First-principles data

1. Li3CuS2 [I-42d]: HSE volume 15 Å³/atom
2. BaLu2Te4 [Pnma]: HSEsol volume 33 Å³/atom; vs observed: volume 33.78 Å³/atom (293 K, diffraction)
3. Y3AlO6 [R-3]: r²SCAN bulk modulus 164 GPa
4. MgCuGa2 [Cmcm], slab: large: RPBE (remark: +4.15 eV on another face) adsorption energy of C less that of CO by RPBE 3.34 eV
5. Ba6Ti4O13(O2) [Pm]: HSE calculated band gap 2.8 eV
6. Pt3Bi2Sb [Cmcm]: GGA-PBEsol shear modulus 32 GPa, Young's modulus 90 GPa
7. Bi16Ge3Si9O47(O2) [P1]: r²SCAN hole self-trapping energy 1.52 eV, depth of the self-trapped hole's level 3.09 eV
8. orthorhombic Cu2ZnGeS4, P_S center: r2SCAN, against HSE06's band edges defect's deepest level, from the nearer band edge 0.28 eV, dopant acceptor level above the valence-band top 0.28 eV